First-principles data

Q: What does HSE06 give for the (11-20) facet of Ca<sub>2</sub>SeTe in R-3m (t<sub>film</sub> = 4.4 Å)?
A: The computed minimum direct energy gap is 3.130 eV.

Task: estimate the HSE06@PBE result for the (100) facet of PbFCl-type BaFCl (t<sub>film</sub> = 4.4 Å).
Answer: computed minimum direct energy gap 6.966 eV

Q: What does PBEsol give for the (110) facet of ZrSnS<sub>4</sub> in Imma (t<sub>film</sub> = 10.3 Å)?
A: The computed minimum direct energy gap is 1.103 eV.

Task: estimate the PBE result for 2H-SiC.
Answer: computed minimum direct energy gap 4.011 eV
When SiC (cubic, F-43m) is measured, the smallest direct gap is 6.0 eV (300 K).

Task: estimate the LDA result for the (100) facet of theta-Al<sub>2</sub>O<sub>3</sub> (t<sub>film</sub> = 11.6 Å).
Answer: computed minimum direct energy gap 4.348 eV
In the lab, bulk Al2O3 (sapphire, R-3c) shows a band gap of 8.86 eV (perpendicular orientation).

Q: What does PBEsol give for the (010) facet of Ta<sub>2</sub>O<sub>5</sub> in Pmmn (t<sub>film</sub> = 19.5 Å)?
A: The computed minimum direct energy gap is 1.969 eV.
Experimentally, bulk Ta2O5 (Amm2) has a band gap of 4.0 eV (powder, diffuse reflectance).

Task: estimate the r2SCAN result for the (110) surface of NaNO2 in Imm2 (5.9 Å film).
Answer: computed minimum direct energy gap 3.116 eV
As measured, bulk NaNO2 (Imm2) has an optical gap of 3.14 eV (293.15 K, optical absorption edge).

Task: estimate the HSE06@PBE result for the (100) facet of stishovite (SiO<sub>2</sub>) in P4<sub>2</sub>/mnm (t<sub>film</sub> = 18.9 Å).
Answer: computed minimum direct energy gap 6.671 eV
When bulk SiO2 (P42/mnm) is measured, the optical gap is 8.75 eV (single crystal, 290 K, optical absorption threshold).

Q: What does HSE06 give for the (11-20) surface of wurtzite CdSe in P63mc (8.6 Å film)?
A: The computed minimum direct energy gap is 2.501 eV.
As measured, bulk CdSe (α, P63mc) has a band gap of 1.74 eV (298 K).

Task: estimate the PBEsol result for the (110) facet of LaSO in Cmce (t<sub>film</sub> = 5.4 Å).
Answer: computed minimum direct energy gap 2.136 eV

Task: estimate the HSE06@PBE result for BN in F-43m.
Answer: computed minimum direct energy gap 10.62 eV
When BN (hexagonal (layered), P63/mmc) is measured, the smallest direct gap is 6.42 eV (film, 300 K, photocurrent excitation spectroscopy).

Task: estimate the HSE06@PBE result for the (010) facet of Al<sub>4</sub>As<sub>3</sub>F<sub>3</sub> in Cm (t<sub>film</sub> = 4.0 Å).
Answer: computed minimum direct energy gap 3.279 eV

Task: estimate the PBEsol result for the (010) surface of Si2CGe in Cm (3.4 Å film).
Answer: computed minimum direct energy gap 1.037 eV

Q: What does PBEsol give for the (001) surface of rock-salt SnTe in Fm-3m (19.2 Å film)?
A: The computed minimum direct energy gap is 0.390 eV.
As measured, bulk SnTe (NaCl type, Fm-3m) has a band gap of 0.18 eV (300 K).

Q: What does PBEsol give for the (11-20) facet of CaBe<sub>2</sub>As<sub>2</sub> in P-3m1 (t<sub>film</sub> = 5.8 Å)?
A: The computed minimum direct energy gap is 1.114 eV.

Q: What does HSE06@PBE give for a sheet of Mo2S3Te in Cm (2 layers)?
A: The computed minimum direct energy gap is 1.832 eV.

Task: estimate the PBEsol result for the (010) surface of SnSiGe in Cm (8.4 Å film, hydrogen-capped).
Answer: computed minimum direct energy gap 1.204 eV

Task: estimate the PBEsol result for the (11-20) surface of hexagonal diamond Si in P63/mmc (5.7 Å film, hydrogen-capped).
Answer: computed minimum direct energy gap 2.263 eV
When bulk Si (Fd-3m) is measured, the smallest direct gap is 3.38 eV (298 K, approximate, transition at zone centre, electromodulation reflectance).

Q: What does HSE06@PBE give for the (10-10) facet of 2H-SiGe (H-passivated thin film, t = 13.6 Å) (remark: doubtful: the k-mesh, or the interpolation on it, may be too coarse)?
A: The computed minimum direct energy gap is 1.336 eV.

Q: What does HSE06+D3(BJ) give for In<sub>2</sub>O<sub>3</sub> in P3<sub>1</sub>21?
A: The computed minimum direct energy gap is 1.808 eV.
In experiments on In2O3 (bixbyite, Ia-3), the band gap is 2.9 eV.

Task: estimate the PBEsol0 result for a freestanding sheet of MgSn<sub>2</sub>GeO<sub>4</sub> in Pm (1-layer slab).
Answer: computed minimum direct energy gap 4.155 eV

Task: estimate the PBE0 result for the (100) facet of Y<sub>2</sub>ScInN<sub>4</sub> in I4/mmm (t<sub>film</sub> = 11.9 Å).
Answer: computed minimum direct energy gap 1.921 eV

Q: What does PBEsol give for Cd2SSe in R3m?
A: The computed minimum direct energy gap is 0.596 eV.

Q: What does LDA give for the (11-20) facet of SnGe<sub>2</sub> in P-3m1 (H-passivated thin film, t = 8.6 Å)?
A: The computed minimum direct energy gap is 0.762 eV.

Task: estimate the PBEsol result for Y2CoAgSb2 in R3m.
Answer: computed minimum direct energy gap 0.851 eV

Q: What does HSE06@PBE give for a freestanding sheet of molybdomenite (PbSeO<sub>3</sub>) (1-layer slab)?
A: The computed minimum direct energy gap is 4.940 eV.
Experimentally, bulk PbSeO3 (P21/m) has a band gap of 3.17 eV.

Task: estimate the HSE06@PBE result for K<sub>3</sub>P in P6<sub>3</sub>/mmc.
Answer: computed minimum direct energy gap 0.876 eV

Q: What does r2SCAN give for the (110) facet of B1 NaBr (t<sub>film</sub> = 4.2 Å)?
A: The computed minimum direct energy gap is 4.687 eV.
Measurements on bulk NaBr (Fm-3m) find a band gap of 7.7 eV (single crystal).

Q: What does PBEsol+D3 give for AlSb in F-43m?
A: The computed minimum direct energy gap is 1.384 eV.
Experimentally, it has a smallest direct gap of 2.3 eV (zincblende, 295 K, critical point E0, electroreflectance).

Task: estimate the r2SCAN+rVV10 result for SnPtS4 in P2/m.
Answer: computed minimum direct energy gap 1.260 eV

Q: What does PBE+D3 give for the (110) surface of zinc-blende GaP in F-43m (15.4 Å film)?
A: The computed minimum direct energy gap is 1.727 eV.
In experiments on bulk GaP (F-43m), the smallest direct gap is 2.9 eV (0 K).

Q: What does PBEsol give for the (010) surface of In2AlP3 in Cc (3.5 Å film)?
A: The computed minimum direct energy gap is 2.133 eV.